{"formula": "B4N3As", "sg": "P3m1", "case": "-1.2% biaxial strain in the (0001) plane", "xc": "r²SCAN", "remark": "doubtful: two programs disagree under PBEsol", "c lattice constant [Å]": 9.355, "distance from arsenic to the closest atom in its first coordination shell [Å]": 1.884, "distance from As to its farthest first-shell neighbor [Å]": 2.072, "strain along the (0001) plane normal [%]": 0.237}
{"formula": "gamma-gallium(II) selenide", "sg": "R3m", "case": "-2% uniaxial strain along [1-100]", "xc": "HSE06+D3", "c lattice constant [Å]": 24.66, "crystal density [g/cc]": 4.979, "mean distance to the closest neighbouring atom [Å]": 2.441, "distance from gallium to the closest atom in its first coordination shell [Å]": 2.440, "distance from Ga to its farthest first-shell neighbor [Å]": 2.455, "average Poisson strain [%]": 0.427, "expt.": "unstrained GaSe (3-layer polytype, R3m): a = 3.755, c = 23.92 Å; unstrained GaSe (hexagonal, layered): density 5.03 g/cm³"}